DFT results

PtNi6CuAl8 (space group Pmmm) | LDA | distance from nickel to the furthest atom in its first coordination sphere 2.472 Å
monoclinic GeBiSbTe4 (space group C2/m), -2.4% biaxial (001) strain at constant perpendicular cell length | RPBE (remark: doubtful: the average over energy may be far from the value at the Fermi level itself, and can even change the other way) | density of states within about 0.4 eV of the Fermi energy 0.429 states/eV per atom
B2 TiRu (space group Pm-3m) | PBE | atomic volume 14.6 Å³/atom; vs lab value: volume 14.47 Å³/atom (diffraction)
orthorhombic Ti2ZnSn (space group Pmmm) | PBE | density of states within about 0.2 eV of the Fermi energy 0.759 states/eV per atom | average Fermi velocity 3.246 10⁵ m/s | Voigt–Reuss–Hill shear modulus 57.30 GPa | isotropic Young's modulus in the Voigt–Reuss–Hill (VRH) scheme 145.7 GPa | Hill-averaged Poisson ratio 0.272 | vL (polycrystal) 5.255 km/s
Y2GeSiO7 (space group Pm), +2% biaxial strain in the (001) plane | PBE | distance from yttrium to the furthest atom in its first coordination sphere 2.532 Å | strain along the (001) plane normal -1.349 %
B2 rhodium aluminide | RPBE | atomic volume 13.8 Å³/atom
Sn3GeO4 (space group Cm) | PBE | calculated minimum direct energy gap 1.588 eV
tetragonal ordered Ta0.5Nb0.5O2 (space group P-421m), under +1.5% shear between [001] and [100] | PBEsol | density of states within about 0.4 eV of the Fermi energy 0.457 states/eV per atom
GaSbSeTe2, sheet | PBE | calculated energy band gap 0.16 eV
B2 cobalt aluminide, 6 GPa | PW91 | atomic volume 11.3 Å³/atom
trigonal tellurium (space group P3221), under uniaxial strain of -0.5% in the [1-100] direction | PBEsol+D3(BJ) | calculated energy band gap 0.00 eV; vs lab value: unstrained Te (P3121): band gap 0.33 eV
tetragonal CoRhAl2 (space group P4/mmm) | PET-OMat-S (machine-learned potential) (remark: without LO-TO splitting) | highest-frequency Γ mode without LO–TO splitting 403 1/cm
orthorhombic TiSnS4 (space group Imma) | PBEsol | formation energy -0.84 eV/atom
tetragonal TiFeCoPt (space group P4mm) | PBE | formation energy -0.35 eV/atom
cubic Mn3Al4O6F6 (space group I-43m) | r2SCAN | maximum local spin moment 4.520 Bohr magnetons
Fe3P (space group I-4), -1% uniaxial strain along [001] | PBEsol | atomic volume 10.6 Å³/atom